Computed values

[r²SCAN] In4P3As (space group P3m1), neutral P-on-As antisite, 32-atom cell: mean outward shift of the defect site's first shell of neighbours = -0.053 Å, largest shift of a host atom = 0.070 Å
[PET-OMAD-S (machine-learned potential)] Nb5Cr (010) surface (space group Cmmm), thickness t = 20.0 Å: surface energy = 2.1 J/m²
[PET-MAD-S 1.6 (machine-learned potential)] K2NaZnF6 (space group Fm-3m): energy of formation = -2.7 eV per atom
[PET-OMat-S (machine-learned potential)] Ti2Pd3 (space group Cmcm): volume = 16 Å³ per atom [measured: volume 15.33 Å³/atom (diffraction)]
[mBEEF] HfSnS2Se2 (space group C2/m), Cl replacing S (Cl_{S}) (next to 3 Sn), substituted fraction x = 1/8 (remark: doubtful: it includes the strain energy of another functional's geometry): substitution energy = -0.3 eV
[PET-OMat-S (machine-learned potential)] Zr2FePt9 (space group P4/mmm), W replacing Zr (W_{Zr}), substituted fraction x = 1/4 (remark: not the ground state): substitution energy = 3.5 eV
[GGA-PBEsol] Pd3Se (110) surface (space group Cmcm), thickness t = 4.5 Å: work function = 4.7 eV
[HISS] Nb3N2 (0001) surface (space group R-3c), thickness t = 10.3 Å: work function = 5.0 eV
[r²SCAN] YScIn2N4 (space group C2/m), neutral Cu interstitial (Cu_{i}), supercell size: 32 atoms: calculated widest gap near the Fermi level = 1.193 eV, calculated gap between filled and empty levels = 0.000 eV
[TM] Ti2Ge (001) surface (space group I4/mmm), thickness t = 7.1 Å: work function = 3.6 eV
[r²SCAN] InPd4Bi3 (space group Imm2): elastic Debye temperature = 172.2 K
[HSE] ZrAuGe2 (space group P4/nmm), Al substituting for Ge (next to 4 Ge and 4 Zr), 1 in 16: substitution energy = 0.0 eV
[r²SCAN] Rh3CuAl4 (space group Pmmm), Ni replacing Cu (Ni_{Cu}), substituted fraction x = 1/4: substitution energy = -0.7 eV
[r²SCAN] HfSbTe (100) surface (space group Immm), thickness t = 9.6 Å: density of states within about 0.2 eV of the Fermi level = 0.250 states/eV per atom
[r²SCAN-L] W3MoS5Te3 (space group P3m1), Sb replacing W (Sb_{W}) (site 1 of 3), substituted fraction x = 1/9: calculated gap between filled and empty levels = 0.000 eV
[r²SCAN] Ni2Al5 (001) surface (space group C2/c), thickness t = 6.6 Å: calculated band gap = 0.0 eV
[GGA-PBEsol] Pb2Sn2S3Se (space group Pm), Ge replacing Sn (Ge_{Sn}) (next to 4 S and 2 Se), substituted fraction x = 1/8: substitution energy = 0.5 eV
[r²SCAN] ZrSn3S6Te2 (space group Cm), Cl replacing S (Cl_{S}) (site 2 of 4), substituted fraction x = 1/12: substitution energy = -0.7 eV
[SevenNet-0 (machine-learned potential)] BaO6Cl2 (010) surface (space group Fdd2), thickness t = 6.7 Å: surface energy = 0.2 J/m²
[PBEsol+DMFT] K2MnH6 (space group Fm-3m), Al replacing Mn (Al_{Mn}), substituted fraction x = 1/4: largest lasting moment of a d shell in the paramagnet = 3.262 μB, largest instantaneous moment of a d shell = 3.421 μB
[GGA-PBEsol] Ta2WMn (space group Fm-3m), (110) surface, 4.4 Å film: density of states within about 0.2 eV of the Fermi level = 1.260 states/eV per atom
[DD-r²SCANH] RbNbS3 (space group Cm), As substituting for S (site 3 of 4), 1 in 18: calculated gap between filled and empty levels = 1.273 eV, net spin moment of the cell = 1 μB, largest spin moment on one atom = 0.471 μB
[r²SCAN] FeCo7Ni4 (space group Cm), Cu substituting for Ni (next to 3 Co, 2 Fe and 7 Ni), 1 in 12: substitution energy = 0.4 eV
[r²SCAN] Li2HgHF6 (space group C2/m), neutral Li vacancy, 30-atom cell: mean outward shift of the defect site's first shell of neighbours = 0.100 Å, largest shift of a host atom = 0.133 Å
[GGA-PBEsol] YRh2Sn (space group I4/mmm): density of states within about 0.2 eV of the Fermi level = 0.380 states/eV per atom, mean Fermi velocity = 5.578 10⁵ m/s, shear modulus (Hill average) = 55.70 GPa, Young's modulus (Hill average) = 149.1 GPa, elastic constant C11 = 208.6 GPa, elastic constant C12 = 115.2 GPa
[vdW-DF3-opt2] Ta5Mo4Pt (space group P4/mmm), (110) surface, 6.8 Å film: work function = 4.9 eV
[r²SCAN] SnGe3Se3Te (space group R3m), Ga replacing Sn (Ga_{Sn}), substituted fraction x = 1/4: lattice constant a = 4.021 Å, lattice constant c = 43.38 Å, mean distance from the doped site to its 3 nearest neighbours = 2.739 Å, change in volume per atom = -2.278 %
[HSE] Pt6Cu5 (space group P1), Mn replacing Cu (Mn_{Cu}) (site 4 of 5), substituted fraction x = 1/15: density of states within about 0.4 eV of the Fermi level = 0.430 states/eV per atom, spin polarisation near the Fermi level = -1.45 %, net spin moment of the cell = 5.293 μB, largest spin moment on one atom = 4.353 μB
[r²SCAN] Co6Ni3Cu (space group Amm2), (110) surface, 7.6 Å film: work function = 4.5 eV
[HSE] VH4O2Cl2 (space group C2/m) (remark: not the ground state): calculated widest gap near the Fermi level = 3.834 eV, calculated gap between filled and empty levels = 3.834 eV, largest spin moment on one atom = 2.423 μB
[r²SCAN] CoAl4 (space group I4/mmm): lattice constant a = 2.748 Å, lattice constant c = 18.78 Å
[MS-B86bl] SrZn2Al5 (space group Immm): calculated band gap = 0.0 eV